| formula | symmetry | system | functional | remark | result | experiment |
|---|---|---|---|---|---|---|
| chalcopyrite BeSnAs2 | I-42d | - | optB86b-vdW | - | energy of formation -0.19 eV per atom | - |
| ordered Ba0.25Sr0.75ZrO3 | P4/mmm, No. 123 | - | DFT-r2SCAN | - | shear modulus 96 GPa; Young's modulus 242 GPa | - |
| Sc3ReO(221) slab | Pm-3m, No. 221 | - | DFT-r2SCAN | perhaps lowered by a distortion | surface energy 1.59 J/m² | - |
| CaZn7Te8O32 | C2, No. 5 | - | r²SCANh | - | calculated band gap with spin-orbit coupling 2.75 eV; density 6.22 g/cm³; energy above competing phases 19 meV/atom | - |
| Ge3As2Te6 | R-3m | - | r²SCAN+D4 | - | barrier to sliding 1.86 meV/Å² | - |
| MgSbF5 | C2/c, No. 15 | - | G0W0 with spin-orbit coupling | - | calculated band gap 8.05 eV | - |
| LaBO3 | Pnma | (101) surface | DFT-r2SCAN | - | ionization potential 5.70 eV | - |
| RaPd6Ga4 | P-6m2, No. 187 | neutral Vac_Ga | DFT-r2SCAN | - | change of the net moment by a vacancy 0.00 μB | - |
| ordered Mg0.5Cd0.5SnP2 | I-4, No. 82 | - | DFT-HSE06 | - | energy of the cheapest swap of two unlike atoms 0.01 eV | - |
| CePt2Au3 | Imm2, No. 44 | - | DFT-r2SCAN | - | density 16.20 g/cm³; energy above competing phases -9 meV/atom; cohesive energy 4.94 eV/atom; states at Fermi level 0.38 per eV per atom | - |
| Ba2OTe | P4/nmm, No. 129 | - | DFT-HSE06 | - | calculated least direct gap 2.64 eV; calculated band gap with spin-orbit coupling 2.39 eV; density 5.40 g/cm³; energy above competing phases -44 meV/atom | optical gap = 2.93 eV (for light polarised perpendicular to c, at an unstated temperature, by optical absorption, on a thin flake of a single crystal) |
| TaNi2Ru | P4/mmm | (221) surface | DFT-r2SCAN | - | work function 4.61 eV | - |